Crystal, Space group, System, Theory, Remark, Result, experimental value
RhCo3Ni2Ga6, I4/mmm, on the lattice of RhCo3Ni2Al6, MACE-MPA-0 (machine-learned potential), -, C44 97.99 GPa; isotropic Poisson ratio (VRH) 0.366; longitudinal sound velocity v_l (polycrystalline) 5.502 km s⁻¹; transverse sound velocity v_t of the polycrystalline aggregate 2.533 km s⁻¹; Debye temperature from elastic constants 370.0 K, -
HfZrO4, P4/nmm, -, DFT-HSE06, -, theoretical E_g^dir 5.130 eV, -
Ca2PbCl6, P-31c, -, PET-OMAD-S+D3(BJ) (machine-learned potential), -, atomic volume 26.7 Å^3/atom, -
CdSr2RhO5, Immm, -, DFT-HSE06, doubtful: it includes the strain energy of another functional's geometry, E_f -1.60 eV atom⁻¹, -
GaS, R-3m, -2% biaxial strain in the (10-10) plane, HSE06+D3, -, atomic volume 21.3 Å^3/atom, unstrained GaS (P63/mmc): volume = 21.57 Å³/atom (diffraction)
Fe7Pt, Pmmm, -, EAM (force field), -, lowest zone-center optical phonon frequency (negative if imaginary) 76.78 cm-1, -
Sn2BiSbSe2S3, Cm, -, DFT-PBEsol, -, E_f -0.35 eV atom⁻¹, -
C6H6N2O2, Pna21, at 2 GPa, HSE06+D3, without LO-TO splitting, highest optical phonon frequency at Γ 3490 cm-1, -
CrIr3, Pm-3m, +1.5% uniaxial strain along [111], r²SCAN+SOC, -, magnetization M 0.35 μ_B/atom, -
KRbLa2O4, P-6m2, -, DFT-r2SCAN, without LO-TO splitting, highest optical phonon frequency at Γ 441 cm-1, -
Nb2Ge, I4/mcm, -, PET-MAD-S 1.6 (machine-learned potential), -, E_f -0.44 eV atom⁻¹, -
AgHgPS2O2, C2, -, evGW0@r²SCAN, -, theoretical energy gap 3.10 eV, -